Calculated properties

Formula, Symmetry, Case, Theory, Remark, Result, experimental value
wurtzite LiF, P63mc, "O substituting for F, 1 in 18", PBEsol+D3(BJ), -, calculated largest spacing between adjacent energy levels near the Fermi level 5.280 eV; calculated energy of the lowest unoccupied state relative to the highest occupied state 0.729 eV, "undoped LiF (NaCl structure, Fm-3m): band gap = 13.6 eV"
Pd2GeSi, Pmn21, "(100) facet, 5.2 Å thick film", DFT (PBE), doubtful: it includes the strain energy of another functional's geometry, surface energy γ 1.21 J/m2, -
ScGeSbTeSe3, Pm, -, rev-vdW-DF2, -, formation energy from the elements -0.72 eV per atom, -
Ga3In2PAs4, Cm, "As_In^{0} (next to 1 As and 3 P), periodic cell with 30 atoms", DFT (PBEsol), -, average outward displacement of the defect's nearest neighbors -0.019 Å; largest displacement of a host atom 0.051 Å, -
C15 LaPt2, Fd-3m, -, DFT (PBE), doubtful: it includes the strain energy of another functional's geometry, formation energy from the elements -1.06 eV per atom, -
HfSnS4, Imma, -, PBE0@PBE, -, calculated E_g^dir 1.841 eV, -
4H-stannic sulfide, -, "nanosheet, 1 monolayer", PBE+D3(BJ), -, calculated electronic band gap 1.57 eV, "bulk SnS2 (4-layer polytype, P63mc): band gap = 2.22 eV (optical absorption)"
GaInP2, R-3m, "(11-20) facet, 7.6 Å thick film", DFT (LDA), -, average DOS within approximately ±0.2 eV of the Fermi level 0.310 states/eV per atom, -
NbPb2AlO6, Pmm2, "N_O (site 4 of 5), 8.33% N doping", DFT (PBE), -, calculated largest spacing between adjacent energy levels near the Fermi level 0.791 eV; calculated energy of the lowest unoccupied state relative to the highest occupied state 0.000 eV, -
CoRe3, -, "(10-10)-cut slab, thickness of about 9 Å, with substitution of the outermost Re by W", WC, -, WF 4.31 eV, -
Al2TeSe, -, "As_Se in a sheet, on 1 of 9 sublattice sites", DFT (PBEsol), -, calculated largest spacing between adjacent energy levels near the Fermi level 1.244 eV; calculated energy of the lowest unoccupied state relative to the highest occupied state 0.135 eV, -
Hf2GeSiO8, I-4, "neutral Hf vacancy (site 2 of 2), 24-atom cell, from the pure elements", PW91, doubtful: it includes the strain energy of another functional's geometry, energy of formation 16.80 eV, -
PtCo4Ru2Ge2Si2, P3m1, -, MACE-MPA-0 (machine-learned potential), -, formation energy from the elements -0.24 eV per atom, -
GaInO3, R32, -, DFT (PBE), -, calculated electronic band gap 1.38 eV, "GaInO3 (β-Ga2O3 type, C2/m): band gap = 3.3 eV (approximate)"
wurtzite InAs, P63mc, "(10-10) surface, 14.9 Å film", PBE+D3(BJ), doubtful: it includes the strain energy of another functional's geometry, surface energy γ 0.58 J/m2, "InAs (F-43m): surface energy = 0.43 J/m² (single crystal, (110) face, indentation)"
Ga3InSe4, P3m1, "Bi_Se (site 4 of 4), on 1 of 16 sublattice sites", PBEsol+D3, doubtful, cell spin magnetic moment 0.003 μ_B; largest local magnetic moment (spin contribution) 0.000 μ_B, -
SnSi4C5, Cm, -, hybrid DFT (HSE06), -, calculated electronic band gap 1.15 eV, -
SnSiO4, Cmmm, "Sn_Si^{0}, +0.8% biaxial strain in the (001) plane ({001} in the parent tetragonal cell), 24-atom supercell, referenced to the pure elements", PBE+D3(BJ), doubtful: it includes the strain energy of another functional's geometry, energy of formation 2.96 eV, -
IrMn3, P63/mmc, "(0001) facet, 6.0 Å thick film", DFT (PBEsol), doubtful, surface energy γ 3.23 J/m2, -
AlIn2As3, I-4m2, "(100) facet, 4.2 Å thick film", DFT (r2SCAN), doubtful, slab thickness between the outermost nuclei 2.829 Å, -
PdLi2O2, Immm, "(010) facet, 5.7 Å thick film", DFT (PBEsol), -, EA 3.07 eV, -
HgCuZr4, P4/mmm, "Cu_Hg^{0}, pure-element reservoirs, 24-atom supercell", PET-OMat-S (machine-learned potential), -, energy of formation 0.39 eV, -
PdFeSi2, P21, "(001) facet, 18.7 Å thick film", DFT (r2SCAN), doubtful, WF 4.63 eV, -
TaHfSi4, F222, -, WC, -, average DOS within approximately ±0.4 eV of the Fermi level 0.247 states/eV per atom, -